First-principles data

According to DFT-PBEsol, Eu2MnH6 (P-3m1, #164) has an aggregate shear-wave velocity VS of 2.373 km s⁻¹ and a Debye temperature from elastic constants of 370.2 K.
According to PBE+U, K3LuMn2O7 (P63/mmc, #194) has a net spin moment of 0.46 Bohr magnetons per atom.
Experimentally, C10H8N2O2S (P-1) has a volume of 10.55 Å³/atom (100 K, diffraction). At the SevenNet-l3i5+D3(BJ) (machine-learned potential) level, C10H8N2O2S (P-1) shows a V/N of 10.3 Å³ per atom.
According to DFT-r2SCAN, YCoRuGe2 (I-4m2, #119) has a V/N of 16.6 Å³ per atom.
At the DFT-r2SCAN level, AgCuAuI2Br2 (C2, #5) shows a cell length a of 8.597 angstrom, a lattice constant b of 11.57 angstrom, a cell length c of 5.995 angstrom, a mass density of 6.033 g/cm^3 and a mean nearest-neighbor separation of 2.534 angstrom.
According to r²SCAN+rVV10, Ge3C2 (I-4m2) (at 6 GPa) has a V/N of 13.3 Å³ per atom.
According to DFT-r2SCAN, KMoOsO6 (P312, #149) has a net spin moment of 0.33 Bohr magnetons per atom.
According to SevenNet-l3i5 (machine-learned potential), Li4MnPd5 (P4/mmm, #123) (remark: not the ground state) has a minimum optical phonon frequency ω_min at the Γ point (imaginary modes negative) of 55.53 cm^-1.
According to PET-OMAD-S (machine-learned potential), Ga3AlBN5 (R3m, #160) has a minimum optical phonon frequency ω_min at the Γ point (imaginary modes negative) of 88.10 cm^-1.
At the PBEsol+D3(BJ) level, CuCN (P6mm, #183) (remark: doubtful: it relaxed to a cell whose proportions differ from the given one's by over 8%) shows a V/N of 13.6 Å³ per atom.
At the HSE06+D3 level, C28H10F8Se4 (P21/c) shows a calculated minimum direct band gap of 2.289 eV.
According to GFN1-xTB (tight binding), Si3Ge7 (I-4m2) (+0.8% uniaxial strain along [100]) has a total energy per atom referenced to zero strain of 0.470 meV per atom and a uniaxial stress (tension positive) of 0.782 GPa.